First-principles data

PBEsol gives SrZn3Al4 (space group P4/mmm, No. 123) a mean atomic volume of 18.9 Å^3/atom.
r2SCAN gives LaLu2NO2 (space group P-3m1, No. 164) a mean atomic volume of 14.3 Å^3/atom.
r2SCAN gives Zn2GeTe4 (space group I-42m, No. 121) (-0.75% uniaxial strain along [100]) a mean atomic volume of 30.9 Å^3/atom.
PET-MAD-S 1.6 (machine-learned potential) predicts that YInH6 (space group R-3m, No. 166) has a mean atomic volume of 9.5 Å^3/atom.
PET-OMat-S (machine-learned potential) predicts that Pd5ZnAs (space group P4/mmm) has a mean atomic volume of 15.8 Å^3/atom.
PBEsol gives In2Te (space group C2/m, No. 12) a mean atomic volume of 29.4 Å^3/atom.
PBEsol gives SrV2O6 (space group C2/m) (at 4 GPa) a mean atomic volume of 12.3 Å^3/atom. In the lab, SrV2O6 (Pnma) at ambient pressure shows a volume of 12.49 Å³/atom (diffraction).
PBEsol gives WRu2Ga (space group P4/mmm) a mean atomic volume of 13.9 Å^3/atom.
PBEsol predicts that Co2HfGa (space group P4/mmm) has a mean atomic volume of 13.2 Å^3/atom.
B3LYP predicts that Sn6STe5 (space group P-3m1) (-1.5% biaxial strain in the (10-10) plane) (remark: doubtful: the cells may differ in a second way, such as a distortion that only some of them made, so their differences needn't come from the stated change) has a mean atomic volume of 33.0 Å^3/atom.
LDA predicts that RbIrS2 (space group R3m, No. 160) has a mean atomic volume of 20.0 Å^3/atom.
PBEsol predicts that LaYNi4In2 (space group P-6m2) has a mean atomic volume of 18.1 Å^3/atom.
PBEsol gives Ca2La4Mn2ON (space group I4/mmm) a mean atomic volume of 23.8 Å^3/atom.
BEEF-vdW gives TaAu (space group P4/mmm, No. 123) a mean atomic volume of 17.9 Å^3/atom.
PBEsol predicts that ScPdCuGe2 (space group I-4m2, No. 119) (-1.2% biaxial strain in the (001) plane) has a mean atomic volume of 15.9 Å^3/atom.
PET-OMat-S (machine-learned potential) gives C (space group Fd-3m) (-0.5% uniaxial strain along [110]) a mean atomic volume of 5.7 Å^3/atom. Experimentally, unstrained C (Fd-3m) has a volume of 5.67 Å³/atom (323 K, diffraction).
AM05 predicts that Au5Pb (space group R32, No. 155) has a mean atomic volume of 18.4 Å^3/atom.
HSE06 predicts that Ta4AuSiC2 (space group P-6m2) has a mean atomic volume of 14.2 Å^3/atom.
r2SCAN predicts that Zn4S2SeTe (space group Amm2) has a mean atomic volume of 22.5 Å^3/atom.
PET-OMat-S (machine-learned potential) gives Mg2CdZn3Te6 (space group P3m1, No. 156) (+0.8% biaxial strain in the (0001) plane) a mean atomic volume of 32.6 Å^3/atom.
HSE06+D3(BJ) gives N2S3O (space group Cc, No. 9) (at 2 GPa) a mean atomic volume of 16.1 Å^3/atom.
HSE06 gives BeCu2SnTe4 (space group I-4) (-0.8% uniaxial strain along [100]) a mean atomic volume of 27.1 Å^3/atom.
HSE06 gives SrAg2S2 (space group I41/amd, No. 141) (-2% uniaxial strain along [110]) a mean atomic volume of 24.1 Å^3/atom.
AM05 predicts that Sc3ZnIn3Si2 (space group P-62m, No. 189) has a mean atomic volume of 19.2 Å^3/atom.